- Bi3S3O2 (I4/mmm), +1.6% biaxial strain in the (001) plane: rVV10 (remark: without LO-TO splitting) top zone-centre optical mode 484 1/cm
- SiGe3O8 (P-4), -2.4% biaxial strain in the (001) plane: GGA-PBEsol (remark: without LO-TO splitting) top zone-centre optical mode 1010 1/cm
- rhombohedral BaTiO3 (R3m), +2.4% biaxial strain in the (0001) plane: r2SCAN meta-GGA (remark: without LO-TO splitting) top zone-centre optical mode 540 1/cm; vs measured: unstrained BaTiO3 (R3m): highest zone-centre phonon 522 cm⁻¹ (single crystal, Raman scattering)
- InGaNBi (P3m1): HSE12s (remark: without LO-TO splitting) top zone-centre optical mode 600 1/cm
- boron monosulfide (BS) (Fmm2), at the lattice parameters of BSe: rVV10 (remark: without LO-TO splitting) top zone-centre optical mode 948 1/cm; vs measured: unstrained BS (rhombohedral layered r-BS, R-3m): highest zone-centre phonon 1041 cm⁻¹ (powder, Raman scattering)
- Rb₂ThAu₂Te₄ (C2/m): GGA-PBEsol (remark: without LO-TO splitting) top zone-centre optical mode 154 1/cm
- ordered In₀.₂₅Al₀.₇₅Bi (P3m1), at the lattice parameters of InAl₃Sb₄: r2SCAN meta-GGA (remark: without LO-TO splitting) top zone-centre optical mode 326 1/cm
- NaRuF₆ (R-3), (0001)-plane biaxial strain: +0.5%: r2SCAN meta-GGA (remark: without LO-TO splitting) top zone-centre optical mode 660 1/cm
- rutile SnO2 (P42/mnm), +1.5% biaxial strain in the (100) plane, other dimensions held: PET-MAD-S 1.6 (machine-learned potential) (remark: without LO-TO splitting) top zone-centre optical mode 726 1/cm; vs measured: unstrained SnO2 (rutile, P42/mnm): highest zone-centre phonon 777 cm⁻¹ (single crystal, B2g mode)
- BaNiSn₃ (I4mm): PET-OMAD-S (machine-learned potential) (remark: without LO-TO splitting) top zone-centre optical mode 203 1/cm
- Fe₄Al₃Si (P4/mmm): r2SCAN meta-GGA (remark: doubtful: it relaxed to a cell whose proportions differ from the given one's by over 8%; without LO-TO splitting) top zone-centre optical mode 419 1/cm
- ordered CdS₀.₂₅Se₀.₇₅ (Pm), (001)-plane biaxial strain: -0.8%: GGA-PBEsol (remark: without LO-TO splitting) top zone-centre optical mode 267 1/cm
- SrPt₂Cd₃ (P6/mmm): r2SCAN meta-GGA (remark: without LO-TO splitting) top zone-centre optical mode 199 1/cm
- BaCa3Zn4Ge4 (C2/m), -2.4% uniaxial strain along [001]: GGA-PBEsol (remark: without LO-TO splitting) top zone-centre optical mode 249 1/cm
- In₂AlAs₂Sb (Imm2): GGA-PBEsol (remark: without LO-TO splitting) top zone-centre optical mode 326 1/cm
- trimolybdenum phosphide (Mo₃P) (Pm-3n): PET-MAD-S 1.6 (machine-learned potential) (remark: without LO-TO splitting) top zone-centre optical mode 304 1/cm
- In₄PAsSb₂ (R3m), P = 2 GPa: r2SCAN meta-GGA (remark: without LO-TO splitting) top zone-centre optical mode 311 1/cm
- corundum-type indium sulfide, +1.5% shear, axes [0001] and [1-100]: HSE06 hybrid DFT (remark: without LO-TO splitting) top zone-centre optical mode 346 1/cm; vs measured: unstrained In2S3 (beta, I41/amd): highest zone-centre phonon 368 cm⁻¹ (300 K, Raman)
- Pb₂CdSnTe₄ (R3m), +2% axial strain along [0001] at fixed cross-section: GGA-PBEsol (remark: without LO-TO splitting) top zone-centre optical mode 126 1/cm
- BeZn3S4 (P-43m): r2SCAN meta-GGA (remark: without LO-TO splitting) top zone-centre optical mode 490 1/cm
- sulfur (S) (P3₂21): DFT-LDA (remark: doubtful: it relaxed to a cell whose proportions differ from the given one's by over 8%; without LO-TO splitting) top zone-centre optical mode 496 1/cm; vs measured: S (orthorhombic (rhombic), Fddd): highest zone-centre phonon 473 cm⁻¹ (polycrystal, 300 K, Raman-active Ag internal mode, Raman scattering)
- Zn₂Ge (Fm-3m), at the lattice parameters of Zn₂Si: PET-MAD-S 1.6 (machine-learned potential) (remark: without LO-TO splitting) top zone-centre optical mode 168 1/cm
- ZrRhSi (Pnma): r2SCAN meta-GGA (remark: without LO-TO splitting) top zone-centre optical mode 382 1/cm
- Hf3MnP4 (P3m1): GGA-PBEsol (remark: without LO-TO splitting) top zone-centre optical mode 435 1/cm